Simulation summary

DFT-PBEsol run on KIn(TeO₃)₂ (Pnma) finished: lattice constant a = 13.198 Å, lattice constant b = 5.864 Å, lattice constant c = 8.204 Å [observed: a = 13.304, b = 5.834, c = 8.251 Å (298 K, diffraction, on the paper's own axes)]